TmAg2B2C in #139
functional: LAK
net moment: 0.25 μB per atom

Mn2CoNi in #47, +1.5% biaxial strain in the (100) plane
functional: PBE
remark: doubtful
net moment: 0.29 μB per atom

Mn7Co5O16 in #5
functional: PBE+U
net moment: 0.07 μB per atom

Li2Fe3TeO8 in P63mc, at 1.5 GPa
functional: PBE
net moment: 0.91 μB per atom

NbMo2CrN4 in #10
functional: SCAN
net moment: 0.00 μB per atom

HfVSe4 in Pc
functional: r²SCAN
net moment: 0.17 μB per atom

MnHg2Te3 in #8, +3% shear strain between [010] and [001]
functional: PBE
net moment: 0.00 μB per atom

CaNi2B2O7 in #167
functional: PBE+U
net moment: 0.00 μB per atom

Mg6MnCoO8 in #123
functional: PBE+U
net moment: 0.12 μB per atom

Cr3Hf2ZrN6 in #38
functional: PBE
net moment: 0.65 μB per atom

TaV3O8 in #38, -1% uniaxial strain along [010]
functional: r²SCAN
net moment: 0.33 μB per atom

CoNiIn2 in P4/mmm
functional: r²SCAN
net moment: 0.31 μB per atom

Sr3VMnO8 in R3m, +3% biaxial strain in the (0001) plane
functional: HSE06
net moment: 0.15 μB per atom

nickel metavanadate in #2
functional: r²SCAN
net moment: 0.22 μB per atom

B20 MnSi in P213
functional: LDA
net moment: 0.37 μB per atom
experiment: saturation moment per atom = 0.2 μB (cubic B20, single crystal, SQUID magnetometry)

BaCuB2O5 in #5, +4.5% biaxial strain in the (001) plane
functional: PBE+D3
net moment: 0.11 μB per atom

chromium nitride in #139, +1% biaxial strain in the (001) plane
functional: SCAN
net moment: 0.00 μB per atom

ZrCr2N3 in #139
functional: PW91
remark: not the ground state
net moment: 0.90 μB per atom

NaTiNBr in R3m, +3% biaxial strain in the (0001) plane
functional: optB86b-vdW
remark: doubtful: the smearing may have much effect on the result
net moment: 0.25 μB per atom

La2CoZrO6 in #123
functional: AM05
net moment: 0.04 μB per atom

chromium niobate in #119
functional: TPSS
net moment: 0.50 μB per atom

MnFe2Pd2Ni7 in Pmm2, -0.8% uniaxial strain along [010]
functional: TPSS
net moment: 1.24 μB per atom

SrCr2B2O7 in #5
functional: r²SCAN
net moment: 0.00 μB per atom

Pd3Fe in R-3m, on the lattice of Ni3Fe
functional: revTPSS
net moment: 0.79 μB per atom
experiment: unstrained Pd3Fe (Pm-3m): saturation moment per atom = 1.09 μB (experimental moment per formula unit)